Simulation summary

Q: What does MACE-MPA-0 (machine-learned potential) give for F4 Mn1 Ni1 (space group Cmmm, No. 65) (remark: without LO-TO splitting)?
A: The highest zone-center phonon is 459 cm-1.

Task: estimate the PBEsol result for delta-AuSn (space group P63/mmc, No. 194) (under uniaxial strain of +2% in the [11-20] direction, other dimensions fixed) (remark: without LO-TO splitting).
Answer: highest zone-center phonon 160 cm-1

Q: What does MACE-MPA-0 (machine-learned potential) give for C2 Ru1 Ta3 (space group P63/mmc, No. 194) (remark: without LO-TO splitting)?
A: The highest zone-center phonon is 548 cm-1.

Task: estimate the MACE-MPA-0 (machine-learned potential) result for Cr1 F5 Ga1 (space group Immm, No. 71) (remark: without LO-TO splitting).
Answer: highest zone-center phonon 569 cm-1

Q: What does PET-OMat-S (machine-learned potential) give for Al1 Pt1 (space group Pm-3m, No. 221) (lattice fixed to that of NiAl) (remark: without LO-TO splitting)?
A: The highest zone-center phonon is 352 cm-1.

Q: What does PBEsol give for Nb1 O10 Ta1 V2 (space group Pm, No. 6) (-2.4% isotropic strain within the (100) plane) (remark: without LO-TO splitting)?
A: The highest zone-center phonon is 1023 cm-1.

Task: estimate the PW91 result for a 2D slab of Hf1 Te2 (in-plane ε_xx = ε_yy = +2%) (remark: without LO-TO splitting).
Answer: highest zone-center phonon 170 cm-1

Q: What does GFN1-xTB (tight binding) give for wurtzite GaAs (space group P63mc, No. 186) (+1.2% uniaxial strain parallel to [0001]) (remark: without LO-TO splitting)?
A: The highest zone-center phonon is 215 cm-1.
In the lab, GaAs (P63mc) shows a highest zone-centre phonon of 267 cm⁻¹ (nanostructure, Raman scattering at room temperature).

Q: What does PBE give for B1 TiC (remark: without LO-TO splitting)?
A: The highest zone-center phonon is 511 cm-1.

Q: What does PBE+D3(BJ) give for WMoSe3Te (space group P3m1) (-2.25% uniaxial strain along [1-100], other dimensions held) (remark: without LO-TO splitting)?
A: The highest zone-center phonon is 347 cm-1.

Q: What does PET-OMat-S (machine-learned potential) give for K2PbCuBr6 (space group Fm-3m) (remark: without LO-TO splitting)?
A: The highest zone-center phonon is 165 cm-1.

Task: estimate the r2SCAN result for PdAs2 (space group Pa-3) (remark: without LO-TO splitting).
Answer: highest zone-center phonon 267 cm-1